Calculated properties

| compound | space group | case | theory | remark | result | experimental value |
|---|---|---|---|---|---|---|
| NaTl-type LiZn | Fd-3m | - | DFT (PBE) | - | formation energy from the elements -0.21 eV per atom | - |
| hexagonal LiI | - | +3% shear strain between [11-20] and [0001] | PBE+SOC | - | calculated energy gap 4.14 eV | LiI (P63mc): optical gap = 6.12 eV (film, exciton spectrum) |
| TiMoN | R3m | - | MACE-MPA-0 (machine-learned potential) | - | average volume per atom 12.0 Å³/atom | - |
| ordered PtTe0.75S0.25 | I-42m | - | DFT (PBEsol) | doubtful | ρ 10.36 g/cm3; unit-cell edge length c 13.32 Å | - |
| hexagonal Li3Sb | P63/mmc | - | DFT (PBEsol) | - | ρ 3.071 g/cm3; average nearest-neighbor distance ⟨d_NN⟩ 2.681 Å; lattice parameter a 4.644 Å; unit-cell edge length c 8.256 Å; mean interatomic distance between lithium and its 9 nearest neighbouring atoms 2.927 Å | density = 2.96 g/cm³ (hexagonal, calculated density), a = 4.701, c = 8.309 Å (α, D0_18) |
| perovskite KMgF3 | Pm-3m | - | HSE06@PBE | - | calculated energy gap 9.49 eV | - |
| Hf2ZrCN2 | P3m1 | - | r2SCAN meta-GGA | - | average volume per atom 12.1 Å³/atom | - |
| ordered MgSe0.75S0.25 | Pm-3m | - | PET-OMAD-S (machine-learned potential) | - | compression modulus 67 GPa | - |